At the r²SCAN level, MnRuAs (manganese ruthenium arsenide) (P-62m, hexagonal) shows a theoretical density of 8.66 g cm⁻³, a formation energy ΔE_cp relative to the most competing phases of -73 meV atom⁻¹, a cohesive energy of the solid of 4.52 eV atom⁻¹ and a DOS at the Fermi level of 0.20 per eV per atom.
According to r²SCAN, Ru2P (ruthenium phosphide) (Pnma, orthorhombic) (NSP calculation) has a calculated electronic band gap of 0.00 eV.
At the DD-RSH-CAM, as a correction to r2SCAN+rVV10 level, the (10-10) face of GaN (gallium nitride) shows a DD-RSH-CAM electron affinity of 3.02 eV and an E_vac − E_VBM (DD-RSH-CAM, lowest-energy surface) of 6.71 eV. Experiment gives the (10-10) surface of GaN (P63mc) an electron affinity of 4.06 eV ((10-10) face, scanning tunnelling spectroscopy in vacuum). Experiment gives GaN (P63mc) an ionisation energy of 7.5 eV (p-type; sum of electron affinity and band gap).
According to r²SCAN, the (10-13) surface of YHf2N3 (P-3m1) has a work function φ of 2.46 eV.
At the r²SCAN level, Y5HfRh6 intermetallic (Immm, orthorhombic) shows a volume of 19.5 Å3/atom.
According to r²SCAN, Gd2Sn2O7 (Fd-3m) has a maximum atomic magnetic moment μ_max of 6.86 Bohr magnetons, a μ_0M of 0.00 T and a FM stabilisation energy against the most favourable competing order of -3 meV per magnetic atom. When it is measured, the ordered moment is 6 μB (pyrochlore, for Gd, 0.1 K, powder neutron diffraction).
According to r2SCAN+rVV10, In3Te2Se2 (P-3m1, trigonal) has a K_0 of 27 GPa.
According to r²SCAN, Sr4MgFe3O12 (strontium magnesium iron oxide) (Im-3m, cubic) has a theoretical density of 5.42 g cm⁻³, a formation energy ΔE_cp relative to the most competing phases of -14 meV atom⁻¹, a cohesive energy of the solid of 5.19 eV atom⁻¹ and a DOS at the Fermi level of 0.17 per eV per atom.
At the r2SCAN, without spin-orbit coupling, over all directions level, ZnAl2S4 (zinc aluminum sulfide) (I-4, tetragonal) shows a m_e* of 0.46 mₑ.
At the r2SCAN+rVV10 level, ordered HgTe0.8S0.2 (R3m, rhombohedral) shows a shear modulus of 12 GPa and a modulus of elasticity in tension of 33 GPa.
According to r2SCAN+rVV10, the (130) face of Bi3SiS6 (Cmc21, orthorhombic) (remark: perhaps lowered by a distortion) has a surface energy of 0.26 J m-2.
At the r²SCAN level, the (211) face of L21 ScAu2In shows a work function φ of 4.06 eV.
According to HSE, CuMg2InSe4 (copper magnesium indium selenide) (Cm, monoclinic) has a calculated E_g^dir of 1.03 eV, a theoretical density of 4.39 g cm⁻³ and a formation energy ΔE_cp relative to the most competing phases of 28 meV atom⁻¹.
At the r²SCAN level, Ba2Zn6Ge3 (barium zinc germanide) (P-62m, hexagonal) shows a theoretical density of 6.22 g cm⁻³, a formation energy ΔE_cp relative to the most competing phases of 39 meV atom⁻¹, a cohesive energy of the solid of 2.59 eV atom⁻¹ and a DOS at the Fermi level of 0.23 per eV per atom.
At the r2SCAN+D4 level, YBiTe3 (yttrium bismuth telluride) (P21/m, monoclinic) (element: Te) shows a Te vacancy formation energy E_vac at the surface of 2.17 eV.
At the HSE level, In7CrV8O32 (indium chromium vanadium oxide) (C2/m, monoclinic) (remark: the magnetic order is undecided) shows a net spin moment of 0.06 Bohr magnetons per atom.